| compound | symmetry | case | method | remark | result | experiment |
|---|---|---|---|---|---|---|
| (010) MgCd2STe2 surface | Imm2 | 19.9 Å slab | HISS | - | valence band maximum below the vacuum level 6.28 eV | - |
| Ge2Si | P2_1 | Li_{i}⁰ defect, in the silicon-rich limit, using a cell of 24 atoms | PET-OMat-S (machine-learned potential) | - | formation energy E_f 0.10 eV | - |
| CsCaP | P4/nmm | V_{P}⁰ defect, supercell size: 48 atoms, reference: pure elements | SevenNet-0 (machine-learned potential) | - | formation energy E_f 2.24 eV | - |
| (110) BaCaCdAs2 surface | Cmc2_1 | 8.6 Å slab | DFT-HSE06 | - | nearest-neighbor distance averaged over all atoms 2.813 angstrom; slab thickness d between the centres of the outermost atoms 7.698 angstrom; minimum interatomic distance 2.603 angstrom | - |
| GaGeSe | R-3m | sheet, 1 layer | r2SCAN+rVV10 | - | E_vac − E_CBM 4.21 eV | - |
| In3Ga2AlAs6 | P2 | - | TASK | - | theoretical widest DOS gap near the Fermi level EF 1.200 eV; theoretical highest occupied to lowest unoccupied eigenvalue gap 1.200 eV | - |
| SrLaCuTe3 | P21/m | (010) surface, 4.4 Å film | PET-OMat-S (machine-learned potential) | - | surface formation energy 0.35 J/m² | - |
| ZrTiGe | P-62m | - | PET-MAD-S 1.6 (machine-learned potential) | - | formation energy from the elements -0.81 eV atom⁻¹ | - |
| (010) CdGe2O5 surface | P-1 | 9.9 Å slab | rVV10 | - | valence band maximum below the vacuum level 6.84 eV | - |
| (101) KRh2P2 surface | I4/mmm | 3.7 Å slab | vdW-DF-cx | doubtful: it includes the strain energy of another functional's geometry | surface formation energy 1.29 J/m² | - |
| YSeF | P63/mmc | - | r2SCAN+SOC | - | cell volume per atom 18.3 A^3/atom | YSeF (Pnma): volume = 21.28 Å³/atom (diffraction) |
| LaCuSO | R3m | - | PBEsol0 | - | theoretical band-gap energy 3.86 eV | LaCuSO (1111): band gap = 3.1 eV (p-type) |